r2SCAN+D3(BJ) gives OCl2 (space group #141) (under 0.5 GPa pressure) a volume of 20 Å^3/atom.

r2SCAN-L predicts that Sn3HgS4 (space group #215) has a volume of 32 Å^3/atom.

DFT (PBEsol) gives ScAuSn5 (space group #123) a volume of 25 Å^3/atom.

SevenNet-0 (machine-learned potential) gives NbSn2 (space group #70) (under 3 GPa pressure) a volume of 22 Å^3/atom. Experiment gives NbSn2 (Fddd) at ambient pressure a volume of 22.19 Å³/atom (diffraction).